First-principles data

[PBEsol] CuAuO (space group P2₁/m): volume per atom = 14.7 Å3/atom
[PBEsol] Sn3Pb3C4Ge2 (space group Pmm2): volume per atom = 21.0 Å3/atom
[HSE06+D3] C₆H₁₂Se₂ (space group P1̄): volume per atom = 10.8 Å3/atom
[r2SCAN] Hg₃S₂Te (space group Cc), ordered variant in Cc: volume per atom = 29.0 Å3/atom
[optPBE-vdW] S (sulfur) (space group I4/mmm), P = 2 GPa: volume per atom = 21.8 Å3/atom; vs observed: S (Fddd) at ambient pressure: volume 26.15 Å³/atom (293 K, diffraction)
[SevenNet-0 (machine-learned potential)] Zr5Ta (space group P-62m): volume per atom = 22.5 Å3/atom
[r2SCAN] KAuCl₄ (potassium tetrachloroaurate) (space group P2₁/c), uniaxial [010] strain of +0.8%: volume per atom = 28.3 Å3/atom; vs observed: unstrained KAuCl4 (P21/c): volume 27.61 Å³/atom (diffraction)
[r2SCAN+rVV10] CoTi₇ (space group Im3̄m): volume per atom = 15.7 Å3/atom
[MACE-MPA-0+D3(BJ) (machine-learned potential)] C₄H₆Cl₁₀Ge₄ (space group P1̄), uniaxial [010] strain of -0.5%: volume per atom = 20.8 Å3/atom
[MACE-MPA-0 (machine-learned potential)] Fe₂P₂O₇ (ferrous pyrophosphate) (space group P2₁/c): volume per atom = 11.8 Å3/atom; vs observed: volume 11.11 Å³/atom (298 K, diffraction)
[PET-OMat-S (machine-learned potential)] InAl5As5Sb (space group Cm), -0.8% uniaxial strain along [010]: volume per atom = 25.4 Å3/atom
[PBEsol] In₂Pd₄GdMg (space group R3̄m): volume per atom = 17.7 Å3/atom
[r2SCAN+D3(BJ)] C16H6S6 (space group C2/c), at 1 GPa: volume per atom = 11.8 Å3/atom; vs observed: C16H6S6 (C2/c) at ambient pressure: volume 12.73 Å³/atom (160 K, diffraction)
[LDA] AgMgRbTe₂ (space group Cmme): volume per atom = 31.4 Å3/atom
[LDA] Pu₄SeS₃ (space group Pm3̄m), (001) in-plane biaxial strain of +2.4%: volume per atom = 21.9 Å3/atom
[r2SCAN] Ge₅SiC₄ (space group Cm): volume per atom = 14.1 Å3/atom
[r2SCAN] MnLaSbO₆ (space group P312), P = 3 GPa: volume per atom = 12.9 Å3/atom
[HSE06] Ti3C2As (space group P63/mmc), -3% biaxial strain in the (10-10) plane: volume per atom = 11.6 Å3/atom
[r2SCAN] Al₂In₂P₃Sb (space group R3m), (112̄0) in-plane biaxial strain of -3%: volume per atom = 24.1 Å3/atom
[r2SCAN] Pd₂TiZrSi₄ (space group Pm), (001) in-plane biaxial strain of -1.5%: volume per atom = 15.6 Å3/atom
[LDA] LaMnAl6 (space group P4/mmm): volume per atom = 18.4 Å3/atom
[HSE06] Sn₄CuPt₃Ba₂ (space group P4̄m2), P = 0.5 GPa: volume per atom = 23.9 Å3/atom
[PBEsol] AuRhS2 (space group P63/mmc): volume per atom = 18.7 Å3/atom
[PET-OMat-S (machine-learned potential)] Co2Cu3Al3 (space group Pmmm): volume per atom = 12.3 Å3/atom